Crystal, Symmetry, Case, Functional, Remark, Result, experiment
Hf-Zr-Ti-Sn compound Hf₂ZrTi₃Sn₃, "Amm2, #38", -, r2SCAN+SOC, -, calculated energy gap 0.00 eV, -
MgMnF6, P312, -, MACE-MPA-0 (machine-learned potential), -, lowest zone-center optical phonon frequency (negative if imaginary) 137.6 cm-1, -
Y2Au3Si, Pmm2, "+1.5% biaxial strain in the (100) plane, other dimensions held", MS-PBEl, -, DOS within ~0.2 eV of E_F 0.427 states/eV per atom, -
C₃H₂₀N₄Se₁₀, "Fmm2, #42", -, PET-OMAD-S+D3(BJ) (machine-learned potential), -, mean atomic volume 14.2 Å^3/atom, -
Fe2Mn, C2/m, -1.5% uniaxial strain along [010], PBEsol, -, DOS within ~0.4 eV of E_F 1.153 states/eV per atom; maximum local spin moment 1.418 Bohr magnetons; E(ε) − E(0) 1.794 meV per atom; tension-positive uniaxial stress -3.554 GPa, -
NiB₂O₄, "C2/c, #15", spins up-up-down-down, PBEsol+U, -, net spin moment 0.00 μB per atom, -
LuMg₂SbO₆, "C2/m, #12", -, MACE-MPA-0 (machine-learned potential), -, formation energy per atom -2.61 eV/atom, -
Ni-In-Sn compound NiInSn, "F4̄3m, #216", -, PBEsol, -, DOS within ~0.2 eV of E_F 0.367 states/eV per atom; mean Fermi velocity ⟨v_F⟩ 9.374 10⁵ m/s; modulus of rigidity (Hill average) 43.65 GPa; polycrystalline Young's modulus (Hill) 113.4 GPa; single-crystal elastic constant C11 159.0 GPa; single-crystal elastic constant C12 61.32 GPa, -
CdCu₂SiSe₃Te, "Cm, #8", at 0.5 GPa, PBEsol, -, a 8.206 Å; unit-cell parameter b 8.161 Å; length of lattice vector c 6.821 Å; ρ_calc 5.679 g/cm³; average nearest-neighbor distance 2.400 Å; average of the 4 shortest interatomic distances from the Cu site 2.425 Å, -
Ba5Bi2OSe, P4/mmm, -, PBEsol, -, formation energy per atom -1.59 eV/atom, -
Nd-Pd-Sn compound NdPd₂Sn₂, "I4/mmm, #139", "-3% uniaxial strain along [100], other dimensions held", HSE06, -, maximum local spin moment 3.084 Bohr magnetons, -
Ti5Mn4Co, P4/mmm, -, PBEsol, -, mean atomic volume 12.6 Å^3/atom, -
Al₂STe₂, "Imm2, #44", -, PBEsol, -, modulus of rigidity (Hill average) 16.81 GPa; polycrystalline Young's modulus (Hill) 41.14 GPa; Poisson's ratio ν_H in the Hill approximation 0.224; aggregate compressional wave velocity V_P 3.444 km/s; transverse elastic wave velocity in the polycrystal 2.054 km/s, -
FeSeO, P21/c, -1.2% biaxial strain in the (100) plane, r2SCAN, -, calculated minimum vertical band gap 1.234 eV, -
Zr-Co compound ZrCo₇, "Fm3̄m, #225", -, PET-OMat-S (machine-learned potential), -, mean atomic volume 12.0 Å^3/atom, -
rubidium iron fluoride (RbFeF₆), "R3̄m, #166", spins parallel, HSE06, -, net spin moment 0.38 μB per atom, -
strontium calcium oxide (Sr₅CaO₆), "C2/m, #12", -1% biaxial strain in the (010) plane, MACE-MPA-0 (machine-learned potential), -, mean atomic volume 16.8 Å^3/atom, -
ZrTiSi4, P-1, -, N12-SX, -, DOS within ~0.4 eV of E_F 0.204 states/eV per atom, -
tin bromide (SnBr₂), "Pnma, #62", -1.5% uniaxial strain along [001], r2SCAN+rVV10, -, a 8.650 Å; unit-cell parameter b 4.192 Å; length of lattice vector c 10.29 Å; ρ_calc 4.957 g/cm³; average nearest-neighbor distance 2.816 Å; smallest first-neighbour distance of tin 2.787 Å, "SnBr2 (Pnma): a = 8.394, b = 4.237, c = 10.525 Å (X-ray powder diffraction, on the paper's own axes); unstrained SnBr2 (Pnma): density = 4.92 g/cm³"
ordered In₀.₅Al₀.₅Sb, "R3m, #160", -1% biaxial strain in the (0001) plane, PBEsol, -, mean atomic volume 31.4 Å^3/atom, -
Cr7Ge, Pm-3, +2% biaxial strain in the (111) plane, LDA (VWN), -, calculated energy gap 0.00 eV, -
Zr-Tl compound ZrTl₆, "Fm3̄m, #225", -, PET-MAD-S 1.6 (machine-learned potential), -, formation energy per atom 0.03 eV/atom, -
MgB₂GeO₆, "R3̄, #148", -, r2SCAN+rVV10, -, calculated minimum vertical band gap 5.549 eV, -
Th₂NAsO, "P3m1, #156", -, PBEsol, -, mean atomic volume 19.4 Å^3/atom, -
silver gold chloride (AgAuCl₄), "C2/m, #12", +1.5% uniaxial strain along [001], evGW0@r2SCAN, -, calculated minimum vertical band gap 3.414 eV, -
scandium nitride (Sc₆N), "P3̄1m, #162", -, MACE-MPA-0 (machine-learned potential), -, modulus of rigidity (Hill average) 31.57 GPa; polycrystalline Young's modulus (Hill) 80.27 GPa; single-crystal elastic constant C11 114.4 GPa; single-crystal elastic constant C12 39.05 GPa; single-crystal elastic constant C13 24.60 GPa; single-crystal elastic constant C33 121.6 GPa, -
HgCdSSe, "Ima2, #46", -, PET-OMAD-S (machine-learned potential), -, mean atomic volume 26.7 Å^3/atom, -
ordered Ta₀.₅Nb₀.₅W₃, "P4/mmm, #123", -, vdW-DF3-opt1, -, mean atomic volume 16.2 Å^3/atom, -
ordered Sn₀.₅Si₀.₅O₂, "Cmmm, #65", -, rigid-ion Morse (force field), -, bulk modulus 259 GPa, -
Mn-Co compound Mn₅Co, "Cmmm, #65", -, MEAM (force field), -, bulk modulus 148 GPa, -
Bi2O2ClBr, -, "sheet, +2% biaxial strain in its plane", r2SCAN, without LO-TO splitting, highest optical phonon frequency at Γ 515 cm-1, -
Sn₄CuLiNbHf, "Pmm2, #25", -, optB86b-vdW, -, mean atomic volume 19.5 Å^3/atom, -